Simulation summary

## YbPdCu<sub>4</sub> (F-43m)
SOGGA11 results
near-Fermi-level density of states (DOS, window half-width ≈ 0.4 eV): 0.318 states/eV per atom

## Zr<sub>6</sub>RhAs<sub>2</sub> (P31m), point defect N<sub>i</sub>[0], supercell of 27 atoms
r2SCAN+D3(BJ)-ATM results
near-Fermi-level density of states (DOS, window half-width ≈ 0.4 eV): 0.615 states/eV per atom

## CaPt<sub>7</sub>Sb<sub>2</sub>P<sub>2</sub> (I4/mmm), point defect Sb<sub>Pt</sub>[0] (6-fold site), supercell of 24 atoms
BLYP results
remark: doubtful: the average over energy may be far from the value at the Fermi level itself, and can even change the other way
near-Fermi-level density of states (DOS, window half-width ≈ 0.4 eV): 0.361 states/eV per atom

## TiTaCo<sub>2</sub>Al<sub>4</sub> (Pmm2), point defect Mo<sub>Ta</sub>, site fraction 1/4
HISS+SOC results
near-Fermi-level density of states (DOS, window half-width ≈ 0.4 eV): 0.208 states/eV per atom

## ZrGaAl<sub>2</sub> (I4/mmm), point defect Al<sub>Zr</sub>[0], supercell of 36 atoms
HSE results
near-Fermi-level density of states (DOS, window half-width ≈ 0.4 eV): 0.248 states/eV per atom

## Co4Ni3Cu3 (P3m1)
LDA results
near-Fermi-level density of states (DOS, window half-width ≈ 0.4 eV): 1.056 states/eV per atom
DOS spin polarization near E<sub>F</sub>: -52.27 %
highest spin moment of any atom: 1.576 μ_B

## Ni<sub>4</sub>AuS<sub>8</sub> (F-43m), point defect V<sub>S</sub>[0] (3-fold site), supercell of 26 atoms
GGA-PBEsol results
near-Fermi-level density of states (DOS, window half-width ≈ 0.4 eV): 0.519 states/eV per atom

## Y<sub>2</sub>Ni<sub>3</sub>InGe<sub>4</sub> (P-4m2)
r²SCAN results
near-Fermi-level density of states (DOS, window half-width ≈ 0.4 eV): 0.359 states/eV per atom

## HfZrAl<sub>4</sub> (F-43m), point defect V<sub>Hf</sub>[0], supercell of 24 atoms
LAK results
near-Fermi-level density of states (DOS, window half-width ≈ 0.4 eV): 0.377 states/eV per atom

## La<sub>2</sub>Pt<sub>3</sub>As (Fmmm), point defect Zn<sub>As</sub>, site fraction 1/6
GGA-PBEsol results
near-Fermi-level density of states (DOS, window half-width ≈ 0.4 eV): 0.532 states/eV per atom

## LiEuPSe<sub>4</sub> (Ama2)
HSE results
near-Fermi-level density of states (DOS, window half-width ≈ 0.4 eV): 0.037 states/eV per atom
DOS spin polarization near E<sub>F</sub>: 98.59 %
highest spin moment of any atom: 6.936 μ_B

## L12 VCo<sub>3</sub>
WC results
near-Fermi-level density of states (DOS, window half-width ≈ 0.4 eV): 1.000 states/eV per atom

## Pd<sub>12</sub>AuBi<sub>3</sub> (P4/mmm)
r2SCAN+SOC results
near-Fermi-level density of states (DOS, window half-width ≈ 0.4 eV): 0.507 states/eV per atom

## BiAsSe (Pnma), point defect Te<sub>As</sub>, site fraction 1/8
optB86b-vdW results
near-Fermi-level density of states (DOS, window half-width ≈ 0.4 eV): 0.204 states/eV per atom

## Fe<sub>6</sub>Co<sub>3</sub>Pt<sub>4</sub>Ni<sub>3</sub> (Cmmm), point defect Ga<sub>Co</sub> (next to 8 Fe and 4 Pt), site fraction 1/6
GGA-PBEsol results
near-Fermi-level density of states (DOS, window half-width ≈ 0.4 eV): 0.851 states/eV per atom
DOS spin polarization near E<sub>F</sub>: -39.07 %
net spin magnetisation per cell: 47.83 μ_B
highest spin moment of any atom: 2.829 μ_B

## SrPt<sub>4</sub>Ge<sub>2</sub> (P4<sub>2</sub>/mnm), point defect V<sub>Sr</sub>[0], supercell of 28 atoms
r²SCAN results
near-Fermi-level density of states (DOS, window half-width ≈ 0.4 eV): 0.367 states/eV per atom

## Pt<sub>2</sub>PdZn<sub>4</sub> (I4/mmm), point defect Zn<sub>Pt</sub>[0], supercell of 28 atoms
GGA-PBEsol results
near-Fermi-level density of states (DOS, window half-width ≈ 0.4 eV): 0.290 states/eV per atom

## TaCo<sub>2</sub>Al (Fm-3m)
r²SCAN results
near-Fermi-level density of states (DOS, window half-width ≈ 0.4 eV): 0.209 states/eV per atom
highest spin moment of any atom: 1.167 μ_B
measured: ordered moment = 0.75 μB (for Co)

## Hf<sub>4</sub>Se<sub>7</sub>Te (P3m1)
HSE06+D3(BJ) results
near-Fermi-level density of states (DOS, window half-width ≈ 0.4 eV): 0.123 states/eV per atom

## Ti<sub>2</sub>GaC (R-3m), point defect Ti<sub>Ga</sub>[0], supercell of 28 atoms
r2SCAN+SOC results
near-Fermi-level density of states (DOS, window half-width ≈ 0.4 eV): 0.535 states/eV per atom

## Y<sub>2</sub>Pt<sub>4</sub>Ga<sub>3</sub>Si (P-4m2), point defect Pb<sub>Si</sub>, site fraction 1/4
optB88-vdW results
near-Fermi-level density of states (DOS, window half-width ≈ 0.4 eV): 0.472 states/eV per atom

## CaNb<sub>2</sub>Ir<sub>2</sub> (I4/mmm)
r²SCAN results
near-Fermi-level density of states (DOS, window half-width ≈ 0.4 eV): 0.488 states/eV per atom
Hill-averaged shear modulus G<sub>H</sub>: 54.96 GPa
VRH Young's modulus: 147.7 GPa
Voigt-Reuss-Hill Poisson ratio ν<sub>VRH</sub>: 0.344
longitudinal wave velocity of the polycrystalline aggregate: 4.841 km/s
polycrystalline transverse sound velocity: 2.363 km/s

## MoCo<sub>3</sub>Al<sub>2</sub> (P4/mmm)
HSE results
near-Fermi-level density of states (DOS, window half-width ≈ 0.4 eV): 0.211 states/eV per atom

## PdIn (Pm-3m), Fe substituting for Pd, 25% Fe
r²SCAN results
near-Fermi-level density of states (DOS, window half-width ≈ 0.4 eV): 0.357 states/eV per atom
DOS spin polarization near E<sub>F</sub>: -13.53 %
net spin magnetisation per cell: 2.071 μ_B
highest spin moment of any atom: 2.610 μ_B

## Sr<sub>3</sub>Pd<sub>7</sub>Al<sub>2</sub> (R-3m)
MS-PBEl results
near-Fermi-level density of states (DOS, window half-width ≈ 0.4 eV): 0.371 states/eV per atom

## Pt<sub>3</sub>NiAl<sub>5</sub> (P3m1)
HSE results
near-Fermi-level density of states (DOS, window half-width ≈ 0.4 eV): 0.385 states/eV per atom

## Mo4Al4B15C (Cm)
SG4 results
near-Fermi-level density of states (DOS, window half-width ≈ 0.4 eV): 0.289 states/eV per atom

## NbW<sub>3</sub>S<sub>7</sub>Te (P3m1), point defect N<sub>S</sub> (site 4 of 7), site fraction 1/21
GFN1-xTB (tight binding) results
near-Fermi-level density of states (DOS, window half-width ≈ 0.4 eV): 0.412 states/eV per atom

## Hf<sub>3</sub>Si<sub>2</sub> (P4/mbm), point defect Sb<sub>Si</sub>, site fraction 1/12
AM05 results
near-Fermi-level density of states (DOS, window half-width ≈ 0.4 eV): 0.651 states/eV per atom

## Hf<sub>5</sub>Mo<sub>5</sub>Ge<sub>6</sub> (P321)
OFR2 results
near-Fermi-level density of states (DOS, window half-width ≈ 0.4 eV): 0.663 states/eV per atom

## NbMo<sub>15</sub> (Pm-3m), point defect V<sub>Mo</sub>[0] (site 3 of 4), supercell of 32 atoms
GGA-PBEsol results
near-Fermi-level density of states (DOS, window half-width ≈ 0.4 eV): 0.629 states/eV per atom

## Ti<sub>2</sub>MoPd (P4/mmm), point defect Re<sub>Mo</sub>, site fraction 1/8
MS-PBEl results
near-Fermi-level density of states (DOS, window half-width ≈ 0.4 eV): 0.708 states/eV per atom